Computed values

- CuIn2Ni2Pd [#156]: vdW-DF2 computed Eg 0.0 eV
- AlC2Cr2Ti [#194], at 5 GPa: HSE06 computed Eg 0.0 eV
- Al2Ga2NSb3 [#8]: SCAN+rVV10 computed Eg 0.0 eV
- Mg2FeH6 [Fm-3m]: HSE06 computed Eg 4.3 eV
- Li2MgS4Si [#5]: HSE06 computed Eg 4.5 eV
- Ge2Mg2PSb3 [#5]: HISS+SOC computed Eg 1.3 eV
- Mo6Nb [#166]: LDA computed Eg 0.0 eV
- Zn2LaBiO6 [R-3], +1.8% shear strain between [11-20] and [1-100]: evGW@r2SCAN computed Eg 4.5 eV
- C22H14N2 [P21/c], at 1.5 GPa: HSE06+D3(BJ) computed Eg 2.7 eV
- layered perovskite Ca3O7Ti2: PBE0 computed Eg 4.8 eV [experiment: band gap 3.94 eV (single crystal, 300 K, optical absorption)]
- CaNaSiTl [#216]: rev-vdW-DF2 (remark: doubtful: the gap is so narrow that the bands may be crossed or inverted) computed Eg 0.1 eV
- chalcopyrite AgInS2: MN12-SX computed Eg 1.2 eV [experiment: band gap 1.87 eV (tetragonal chalcopyrite)]
- NiSnN2 [I-42d]: HSE06 computed Eg 0.0 eV
- Sc2IrNi2Pt [C2/c]: HSE06 computed Eg 0.0 eV
- C14H14N4S4 [#2]: HISS computed Eg 1.0 eV
- CdHg2Te4Zn [#82], (001) biaxial strain, ε = +1.6%: PBEsol (remark: doubtful: two programs disagree under PBEsol) computed Eg 0.0 eV
- AlB5N4P2 [#146]: HSE06 computed Eg 3.4 eV
- Cr2Pt9Cu [I4/mmm], I4/mmm order with 67% unlike pairs: PBEsol computed Eg 0.0 eV
- Sn3Zr2SSe9 [P3m1], +3% uniaxial strain along [11-20], other dimensions held: AK13 computed Eg 0.9 eV
- Br4PbTl2 [#12], uniaxial [100] strain of -2.4%: PBEsol computed Eg 1.7 eV
- BaF2 [#194], at 4 GPa: TPSSh computed Eg 7.1 eV [experiment: BaF2 (Fm-3m) at ambient pressure: band gap 10.6 eV (probably a direct gap, at 298 K, by two-photon absorption)]
- Cl4GaHg [#2]: HSE06+D3(BJ) computed Eg 3.7 eV
- S [#15], at 2 GPa: PBEsol0 computed Eg 3.7 eV [experiment: S (native sulfur, Fddd) at ambient pressure: band gap 2.6 eV (approximate)]
- Ga4GeSb2Te [#42], I-42m ordered phase: PBEsol (remark: doubtful: the gap is so narrow that the bands may be crossed or inverted) computed Eg 0.1 eV